Ga₄La₂Si₄ON (P4/mmm) | MS1 (remark: doubtful: it includes the strain energy of another functional's geometry) | energy of formation: -0.40 eV per atom
MnUBa₂O₆ (Fm3̄m) | PBEsol+U+SOC | largest spin moment on one atom: 3.682 μB | largest orbital moment on one atom, in size: 0.918 μB
Na2SeS (P63mc) | DFT (LDA) | mean electron mass: 0.31 electron masses
MgCaRb₂Sb₂ (P4̄m2) | DFT (r2SCAN) | bulk modulus: 22 GPa
SnVO₄ (I4₁md), AFM ↑↑↓↓ | hybrid DFT (HSE06) | largest spin moment on one atom: 0.993 μB
Sc2In2N3F3 (C2) | DFT-PBEsol | volume: 13.5 Å³ per atom
In₃Rh (P4₂/mnm) | DFT (r2SCAN) | lattice constant a: 7.038 Å | lattice constant c: 7.188 Å | density: 8.345 g/cm³ | mean distance to the nearest neighbour: 2.662 Å | shortest distance from In to its first shell of neighbours: 2.659 Å | longest distance from In to its first shell of neighbours: 2.778 Å [measured: a = 6.983, c = 7.111 Å (single crystal, single-crystal XRD)]
RuNiCu3Al5 (P4mm) | MACE-MPA-0 (machine-learned potential) | shear modulus (Hill average): 64.92 GPa | Young's modulus (Hill average): 169.7 GPa | elastic constant C11: 207.8 GPa | elastic constant C12: 116.5 GPa | elastic constant C13: 118.3 GPa | elastic constant C33: 195.0 GPa
Cu₄Pd₃Rh (I4/mmm) | DFT (r2SCAN) | volume: 13.1 Å³ per atom
Nb₂O₅ (niobium pentoxide) (Pmma) | DFT-PBEsol | hole mass (harmonic mean over directions): 1.737 m_e
Ba6Bi3N2 (I4/mmm), -1% uniaxial strain along [110] | PET-MAD-S 1.6 (machine-learned potential) | energy relative to the unstrained cell: 0.603 meV/atom | uniaxial stress, positive in tension: -0.514 GPa
B11 AuTi (P4/nmm), (001) biaxial strain, ε = +1% | DFT (r2SCAN) | lattice constant a: 3.361 Å | lattice constant c: 6.019 Å | density: 11.96 g/cm³ | mean distance to the nearest neighbour: 2.732 Å | shortest distance from Ti to its first shell of neighbours: 2.732 Å | longest distance from Ti to its first shell of neighbours: 3.361 Å [measured: unstrained AuTi (TiCu type (B11), P4/nmm): a = 3.33 Å (room-temperature phase)]
Nb4WCr3N4 (Amm2) | DFT (r2SCAN) | lattice constant a: 3.034 Å | lattice constant b: 6.060 Å | lattice constant c: 14.95 Å | density: 9.273 g/cm³ | mean distance to the nearest neighbour: 2.094 Å
NbTiSc₂Ge₂ (P4̄m2) | hybrid DFT (HSE06) | calculated band gap: 0.00 eV
CaSr₃O₄ (Pm3̄m) | RPA@r2SCAN | energy of formation: -3.06 eV per atom
Mg₃Cd₂Te₅ (I4̄m2) | r2SCANh | calculated smallest direct gap: 2.655 eV
Co₄VTi₃ (P4/mmm) | DFT-PBEsol | lattice constant a: 2.927 Å | lattice constant c: 11.61 Å | density: 7.186 g/cm³ | mean distance to the nearest neighbour: 2.521 Å
Ni₂AgCu₅ (I4/mmm) | DFT-PBEsol | energy of formation: 0.06 eV per atom
GaIr₄La₂Si₃ (P4̄m2) | DFT (r2SCAN) | volume: 17.8 Å³ per atom
MoCrP₂ (P6̄m2), P6̄m2 atomic arrangement with 6% mixed pairs | OFR2 (remark: doubtful: it includes the strain energy of another functional's geometry) | energy of formation: -0.54 eV per atom
MnLiAs (P4/nmm), (100) biaxial strain, ε = +0.5% | DFT (LDA) | net moment: 0.00 μB per atom
WN (tungsten mononitride) (Pnma) | HSE03 | calculated band gap: 0.00 eV
MoTiGaC (P-3m1) | DFT-PBEsol | lowest optical phonon at the zone centre (negative if imaginary): 92.13 cm⁻¹
B13C2 (R-3m) | DFT (r2SCAN) | density of states within about 0.4 eV of the Fermi level: 0.208 states/eV per atom